DFT results

Task: estimate the BEEF-vdW result for A15 AlNb3.
Answer: lattice constant a 5.201 Å
Experiment gives it a = 5.198 Å (A15, filaments in reacted powder-metallurgy wire, probably off-stoichiometric or oxygen-containing, X-ray diffraction).

Task: estimate the AM05 result for cubic Cr2NiO4.
Answer: lattice constant a 8.189 Å
Experimentally, it has a = 8.32 Å (H1_1 (spinel type), diffraction).

Q: What does rev-vdW-DF2 give for β-AlF6K3?
A: The lattice constant a is 13.324 Å and the lattice constant c is 8.610 Å.

Q: What does B3LYP give for Zr2SnC MAX phase in P63/mmc?
A: The lattice constant a is 3.405 Å and the lattice constant c is 14.727 Å.
When it is measured, a = 3.358, c = 14.57 Å (211 MAX phase).

Q: What does PBE give for spinel ZnCr2S4 in Fd-3m?
A: The lattice constant a is 10.011 Å.
Measurements on it find a = 9.983 Å (spinel).

Task: estimate the PBEsol result for CeNi2Al3 in P6/mmm.
Answer: lattice constant a 5.232 Å and lattice constant c 3.998 Å
When CeNi2Al3 (P6/mmm) is measured, a = 5.28, c = 4.04 Å (CaCu5 type superstructure).

Q: What does BEEF-vdW give for the molybdenum carbide Mo2C in Pbcn?
A: The lattice constant a is 4.756 Å, the lattice constant b is 6.063 Å and the lattice constant c is 5.221 Å.
Measurements on Mo2C (Pbcn) find a = 4.733, b = 6.029, c = 5.205 Å (orthorhombic beta phase, 300 K, Pbcn setting, powder XRD, on the paper's own axes).

Task: estimate the SCAN result for bytízite (Cu3SbSe3).
Answer: lattice constant a 7.983 Å, lattice constant b 10.610 Å and lattice constant c 6.791 Å
In the lab, it shows a = 7.981, b = 10.604, c = 6.834 Å (powder, X-ray diffraction, on the paper's own axes).

Task: estimate the r2SCAN result for the zirconium germanide Zr5Ge3 in P63/mcm.
Answer: lattice constant a 8.086 Å and lattice constant c 5.614 Å
Experiment gives Zr5Ge3 (P63/mcm) a = 7.99, c = 5.59 Å (D8_8).

Task: estimate the SCAN result for BaZnF4 in Cmc21.
Answer: lattice constant a 4.210 Å, lattice constant b 14.410 Å and lattice constant c 5.793 Å
When it is measured, a = 4.191, b = 14.528, c = 5.837 Å (100 K, diffraction, on the paper's own axes).

Task: estimate the MS2 result for the barium yttrium indium selenide Ba2YInSe5 in Cmc21.
Answer: lattice constant a 4.278 Å, lattice constant b 18.924 Å and lattice constant c 13.357 Å
In the lab, it shows a = 4.252, b = 18.74, c = 13.271 Å (153 K, diffraction, on the paper's own axes).

Task: estimate the vdW-DF3-opt2 result for Ba3P4S16Tb2 in Pbcn.
Answer: lattice constant a 18.999 Å, lattice constant b 10.213 Å and lattice constant c 12.576 Å
When Ba3P4S16Tb2 (Pbcn) is measured, a = 19.113, b = 10.261, c = 12.616 Å (293 K, diffraction, on the paper's own axes).

Q: What does r2SCANh give for F3Sb in Ama2?
A: The lattice constant a is 7.203 Å, the lattice constant b is 7.435 Å and the lattice constant c is 4.899 Å.
In experiments on it, a = 7.26, b = 7.46, c = 4.95 Å (diffraction, on the paper's own axes).

Q: What does SCAN give for the mercury fluoride HgF in I4/mmm?
A: The lattice constant a is 3.673 Å and the lattice constant c is 10.909 Å.
Experimentally, HgF (I4/mmm) has a = 3.673, c = 10.884 Å.

Task: estimate the RPBE result for rocksalt FK.
Answer: lattice constant a 5.583 Å
Measurements on FK (Fm-3m) find a = 5.35 Å (single crystal).

Q: What does HSEsol give for barite-type ClKO4?
A: The lattice constant a is 8.759 Å, the lattice constant b is 5.663 Å and the lattice constant c is 7.229 Å.
In the lab, it shows a = 8.82 Å (oP24, on the paper's own axes).

Q: What does SCAN give for the lanthanum gold germanide LaAu2Ge2 in I4/mmm?
A: The lattice constant a is 4.506 Å and the lattice constant c is 10.123 Å.
As measured, it has a = 4.422, c = 10.45 Å (ThCr2Si2-type tetragonal, 300 K, powder XRD).

Task: estimate the optB86b-vdW result for rocksalt NNd.
Answer: lattice constant a 5.137 Å
Experimentally, it has a = 5.14 Å (NaCl type).

Task: estimate the revPBE result for tetragonal C2La.
Answer: lattice constant a 3.981 Å and lattice constant c 6.599 Å
As measured, it has a = 3.92, c = 6.55 Å (C11, CaC2 type).

Q: What does vdW-DF3-opt2 give for alpha-AlC2Ti3?
A: The lattice constant a is 3.064 Å and the lattice constant c is 18.545 Å.
In experiments on it, a = 3.075, c = 18.567 Å (312 MAX phase, hexagonal, 300 K, powder XRD).

Q: What does MS2 give for zincblende InSb in F-43m?
A: The lattice constant a is 6.541 Å.
In experiments on InSb (F-43m), a = 6.479 Å (zincblende).

Q: What does r2SCAN0 give for hcp Zn?
A: The lattice constant a is 2.613 Å and the lattice constant c is 5.001 Å.
In the lab, Zn (P63/mmc) shows a = 2.665, c = 4.947 Å (293 K).

Q: What does r2SCAN+D3 give for antifluorite Li2Te in Fm-3m?
A: The lattice constant a is 6.441 Å.
In experiments on it, a = 6.5 Å (fluorite, X-ray diffraction).

Q: What does vdW-DF3-opt2 give for zircon-type GdO4V?
A: The lattice constant a is 7.214 Å and the lattice constant c is 6.344 Å.
When GdO4V (I41/amd) is measured, a = 7.18, c = 6.3 Å (ZrSiO4 type).

Q: What does B3LYP give for Zn2In2S5 in R3m?
A: The lattice constant a is 3.953 Å and the lattice constant c is 46.991 Å.
When it is measured, a = 3.85, c = 46.27 Å (IIIa, 300 K).

Q: What does revTPSS give for β-Ag2MoO4?
A: The lattice constant a is 9.288 Å.
In the lab, it shows a = 9.28 Å (H1_1 (spinel type), diffraction).

Q: What does revTPSS give for rock-salt HfC in Fm-3m?
A: The lattice constant a is 4.627 Å.
When it is measured, a = 4.643 Å (NaCl type).

Task: estimate the rVV10 result for Th7Rh3 intermetallic in P63mc.
Answer: lattice constant a 10.166 Å and lattice constant c 6.385 Å
In experiments on it, a = 10.028, c = 6.293 Å (diffraction).

Q: What does PBE give for CsCl-type AuY?
A: The lattice constant a is 3.606 Å.
As measured, it has a = 3.559 Å (diffraction).

Q: What does r2SCANh give for C15 Fe2Lu in Fd-3m?
A: The lattice constant a is 7.321 Å.
When it is measured, a = 7.217 Å (MgCu2 type).

Task: estimate the BEEF-vdW result for orthorhombic BiO4Ta.
Answer: lattice constant a 5.768 Å, lattice constant b 11.926 Å and lattice constant c 5.057 Å
Measurements on BiO4Ta (Pnna) find a = 5.638, b = 11.773, c = 4.961 Å (diffraction, on the paper's own axes).

Task: estimate the optB88-vdW result for Li2MoO3(TeO3) in P21/c.
Answer: lattice constant a 5.383 Å, lattice constant b 13.129 Å, lattice constant c 8.458 Å and cell angle β 124.84 degrees